Computed values

Compound, Space group, System, Method, Remark, Result, experiment
cubic BaZrO3, Pm-3m, started as Pm-3m, WC, -, calculated E_gap 3.2 eV, "band gap 5.0 eV (perovskite, powder, optical spectroscopy)"
B7NP6, I-4m2, -, AK13, -, conduction-band effective mass 0.41 m_0, -
Ti3HfC4, Cmmm, -1% biaxial strain in the (001) plane, DFT (r2SCAN), -, longest C bond length in the first coordination shell 2.241 Å; relative change in the (001) interplanar spacing 0.528 %, -
Ti2TaMoC3, P-1, P-1 order with 60% unlike pairs, WC, doubtful: it includes the strain energy of another functional's geometry, relative energy vs. the P-1 ordering with 80% heteroatomic pairs -4.221 meV atom⁻¹, -
ZrCo5, Cmmm, -, MACE-MPA-0 (machine-learned potential), -, θ_D from elastic constants 442.2 K, -
SiTe2, I4/mcm, at 4.5 GPa, WC, -, electronic density of states near the Fermi level (within about 0.2 eV) 0.540 states/eV per atom, -
Au7Pt, I4/mmm, -, HISS, -, electronic density of states near the Fermi level (within about 0.2 eV) 0.276 states/eV per atom, -
Cu3Se2, R32, -, DFT (PBEsol), -, formation energy -0.1 eV/atom, Cu3Se2 (P-421m): formation enthalpy -96.8 kJ/mol (298 K)
BiSb3As4Se4, Cm, -, HSE06+D3(BJ), -, calculated E_gap 0.0 eV, -
Mg7CdO8, R-3m, on the lattice of Mg7ZnO8, DFT (PBEsol), -, hole conductivity effective mass (directional harmonic mean) 1.453 m_0, -
MgPb2SeTe2, Immm, -, MVS, -, calculated lowest direct band-gap energy E_dir 1.373 eV, -
HgZnSTe, R3m, -, hybrid DFT (HSE06), -, calculated E_gap 0.6 eV, -